First-principles data

1. HfWN2 (space group P-3m1): GGA-PBE density of states N(E) averaged over approximately E$_F$ ± 0.2 eV 0.220 states/eV per atom, average band velocity magnitude at E$_F$ 4.127 10⁵ m/s
2. Zr$_4$Se$_3$S$_5$ (space group No. 1): HSE theoretical electronic band gap 1.33 eV
3. MoSSe (space group No. 187), substitutional As on the Se site (site 1 of 2), 1 of 12 replaced: MACE-MPA-0+D3(BJ) (machine-learned potential) substitution energy 1.27 eV
4. AlIn$_4$P$_3$As$_2$ (space group No. 160): PET-OMat-S (machine-learned potential) B$_0$ 57 GPa
5. ZrPtSi2 (space group Pmc21), (010) surface, 6.9 Å film: r²SCAN (remark: doubtful: it includes the strain energy of another functional's geometry) surface energy σ 2.43 J m-2
6. Li5TlIn (space group R3m), Cd substituting for Tl, 1 in 4: PBE+D3(BJ) density of states N(E) averaged over approximately E$_F$ ± 0.4 eV 0.331 states/eV per atom
7. Ba2ZrTiO6 (space group P4/mmm): GGA-PBE unit-cell parameter a 5.814 angstrom, unit-cell parameter c 4.150 angstrom, mass density 6.033 g cm⁻³, mean nearest-neighbour distance 2.199 angstrom, avg. distance from Ba to its 12 NNs 2.917 angstrom
8. Cd$_2$BeSSe$_2$ (space group No. 44), (010)-oriented surface, 6.1 Å thin film: GGA-PBEsol (remark: doubtful: it includes the strain energy of another functional's geometry) surface energy σ 0.46 J m-2
9. Nb$_3$TiHf$_2$N$_6$ (space group No. 156), substitutional C on the N site (site 1 of 6), 1 of 24 replaced: r²SCAN density of states N(E) averaged over approximately E$_F$ ± 0.4 eV 0.286 states/eV per atom
10. GaCaN (space group No. 129), substitutional C on the N site, 1 of 8 replaced: GGA-PBEsol (remark: doubtful: the k-mesh, or the interpolation on it, may be too coarse) density of states N(E) averaged over approximately E$_F$ ± 0.4 eV 0.209 states/eV per atom
11. Al2SiO5 (space group Cmcm), (001) surface, 13.6 Å film: GGA-PBE electron affinity (EA) 3.07 eV
12. LiAlBr4 (space group Cmmm), (100) surface, 16.8 Å film: SCAN (remark: doubtful: it includes the strain energy of another functional's geometry) surface energy σ 0.47 J m-2
13. BiSbTe$_3$, neutral missing Te atom (next to 1 Bi and 2 Sb) in a sheet, supercell of 20 atoms: GGA-PBEsol thickness t measured between outermost atomic centres 7.368 angstrom, average outward movement of the atoms coordinating the defect site -0.053 angstrom, largest displacement of a host atom 0.116 angstrom
14. W3HfS8 (space group P-6m2): PBE+D3(BJ) density of states N(E) averaged over approximately E$_F$ ± 0.4 eV 0.108 states/eV per atom
15. B2 PdAl (space group Pm-3m), (110) surface, 4.4 Å film: GGA-PBE E$_{vac}$ − E$_F$ 4.78 eV
16. CsAs4F13 (space group I-4), neutral F vacancy (site 4 of 4), 36-atom cell: HSE06@PBE theoretical HOMO-LUMO energy gap ΔE$_{HL}$ 2.676 eV, net spin magnetization integrated over the cell 1 Bohr magnetons, largest on-site spin moment 0.337 Bohr magnetons
17. tantalum(IV) selenide (TaSe$_2$) (space group No. 194), free-standing 2D crystal, 3 layers thick: DFT-LDA E$_{vac}$ − E$_F$ 5.70 eV [experiment: TaSe2 (P63/mmc): work function 5.5 eV (film, 4 layers, in-situ ultraviolet photoemission)]
18. gallium monophosphide (GaP), (110)-oriented surface, 9.7 Å thin film: HSE06@PBE theoretical electronic band gap 1.68 eV [experiment: GaP (F-43m): band gap 2.3 eV (p-type)]
19. Sn2S3Se (space group P3m1), neutral Se-on-Sn antisite (next to 3 S and 3 Se), 24-atom cell, from the pure elements: PET-MAD-S 1.6+D3(BJ) (machine-learned potential) formation energy 2.14 eV
20. InAl2As3 (space group Imm2), (010) surface, 18.7 Å film: GGA-PBE surface energy σ 0.70 J m-2
21. caesium hexafluorogermanate (Cs$_2$GeF$_6$) (space group No. 225): GGA-PBE static relative permittivity 5.9
22. B20 RuGe, (001)-oriented surface, 4.8 Å thin film: r²SCAN+rVV10 E$_{vac}$ − E$_F$ 4.79 eV
23. CdCaF$_4$ (space group No. 59): GGA-PBE unit-cell parameter a 3.888 angstrom, unit-cell parameter b 5.506 angstrom, unit-cell parameter c 7.795 angstrom, mass density 4.548 g cm⁻³, mean nearest-neighbour distance 2.381 angstrom, minimum interatomic distance 2.379 angstrom
24. AlInO$_3$ (space group No. 161): DFT-LDA unit-cell parameter a 5.099 angstrom, unit-cell parameter c 13.19 angstrom
25. Zn$_2$CuNi (space group No. 47): PET-OMat-S (machine-learned potential) average volume per atom 12.5 A^3/atom
26. hafnium titanate (HfTiO$_4$) (space group No. 12), (100)-oriented surface, 10.3 Å thin film: GGA-PBE theoretical E$_g$^dir 2.614 eV
27. CdI2-type magnesium diiodide, free-standing 2D crystal, 1-layer-thick film: rVV10 valence band maximum below the vacuum level 6.49 eV
28. PdPtSi (space group No. 119): GGA-PBEsol density of states N(E) averaged over approximately E$_F$ ± 0.4 eV 0.418 states/eV per atom
29. BaCl2 (space group P-62m), (10-10) surface, 13.8 Å film: r²SCAN electron affinity (EA) 1.92 eV
30. PdSe2 (space group Pa-3), Sb substituting for Se, 1 in 16: GGA-PBEsol density of states N(E) averaged over approximately E$_F$ ± 0.4 eV 0.553 states/eV per atom
31. Ga$_2$CO (space group No. 160), substitutional F on the O site, 1 of 7 replaced: r²SCAN+rVV10 density of states N(E) averaged over approximately E$_F$ ± 0.4 eV 0.074 states/eV per atom
32. Mo$_3$TaS$_8$, free-standing 2D crystal: MACE-MPA-0 (machine-learned potential) Γ-point frequency of the computational cell's topmost phonon branch 411.0 cm⁻¹